Calculated properties

Compound; Symmetry; observed; Method; Result
norsethite BaMg(CO3)2; R-3c, rhombohedral; -; DFT-HSE06; calculated direct band gap 6.28 eV
LiF; Pnma; LiF (Fm-3m): band gap 14.2 eV (single crystal, direct); DFT-HSE06; calculated direct band gap 10.69 eV
LuMo(PO4)3; R-3, rhombohedral; -; DFT-HSE06; calculated direct band gap 3.00 eV
PbCu2TiS4 (lead copper titanium sulfide); P3_121, trigonal; -; DFT-HSE06; "calculated direct band gap 2.30 eV; calculated band gap with SOC 1.90 eV; ρ 4.86 g/cc; energy relative to competing phases 60 meV atom⁻¹"
Sr3ZnTe4; P-421c; -; DFT-HSE06; "calculated direct band gap 2.35 eV; calculated band gap with SOC 2.09 eV; ρ 5.24 g/cc; energy relative to competing phases 148 meV atom⁻¹"
SnTa2O6 (tin tantalum oxide); P2_1/m, monoclinic; -; DFT-HSE06; calculated direct band gap 4.13 eV
MgAl2GeP4; Pmn2_1, orthorhombic; -; DFT-HSE06; "calculated direct band gap 2.49 eV; calculated band gap with SOC 2.04 eV"
CsKPtTe3 (cesium potassium platinum telluride); P-1, triclinic; -; DFT-HSE06; "calculated direct band gap 1.38 eV; calculated band gap with SOC 1.38 eV"
CaAlSnN3 (calcium aluminum tin nitride); R3m, rhombohedral; -; DFT-HSE06; "calculated direct band gap 3.62 eV; calculated band gap with SOC 3.45 eV; ρ 5.16 g/cc; energy relative to competing phases 92 meV atom⁻¹"
Tl2WO4 (thallium tungsten oxide); Pnma, orthorhombic; -; DFT-HSE06; "calculated direct band gap 4.61 eV; calculated band gap with SOC 4.19 eV"
chalcopyrite ZnGeP2; I-42d, tetragonal; smallest direct gap 2.37 eV (chalcopyrite, 298 K); DFT-HSE06; calculated direct band gap 2.04 eV
Cu2MgSiSe3S; Pmn2_1, orthorhombic; -; DFT-HSE06; calculated direct band gap 2.46 eV
CaGe4O9; P321; -; DFT-HSE06; "calculated direct band gap 5.19 eV; calculated band gap with SOC 5.11 eV"
Ge3SiTe4; Pmn2_1, orthorhombic; -; DFT-HSE06; calculated direct band gap 0.50 eV
thortveitite-type In2Si2O7; -; density 5112 kg/m³, or 5.112 g/cm³; DFT-HSE06; "calculated direct band gap 4.82 eV; calculated band gap with SOC 4.75 eV; ρ 5.01 g/cc; energy relative to competing phases -12 meV atom⁻¹"
Sr2Cd2P2Se; R-3m; -; DFT-HSE06; calculated direct band gap 1.86 eV
Sc4C3; I-43d; -; r2SCAN+rVV10; calculated direct band gap 0.53 eV
Zn3MoN4; P-43m; -; DFT-HSE06; "calculated direct band gap 3.18 eV; ρ 5.96 g/cc"
Cd4ZnBe3S8 (cadmium zinc beryllium sulfide); Pc, monoclinic; -; r2SCAN+rVV10; calculated direct band gap 2.72 eV
YNbN2 (yttrium niobium nitride); P6_3/mmc, hexagonal; -; HSEsol; "calculated direct band gap 0.69 eV; calculated band gap with SOC 0.16 eV; ρ 7.41 g/cc; energy relative to competing phases -19 meV atom⁻¹"
MgBe3Te4 (magnesium beryllium telluride); Pmn2_1, orthorhombic; -; DFT-HSE06; "calculated direct band gap 3.01 eV; calculated band gap with SOC 2.72 eV; ρ 4.69 g/cc; energy relative to competing phases 44 meV atom⁻¹"
WO2Cl2; Cc, monoclinic; band gap 2.8 eV (UV-vis diffuse reflectance); DFT-HSE06; "calculated direct band gap 3.25 eV; calculated band gap with SOC 3.18 eV"
Mg4Cd10SnTe16; Cm; -; DFT-HSE06; calculated direct band gap 1.19 eV
NiAs-type MgTe; P63/mmc; MgTe (F-43m): band gap 3.5 eV (quoted in the Experimental column of Table 1); DFT-HSE06; calculated direct band gap 2.82 eV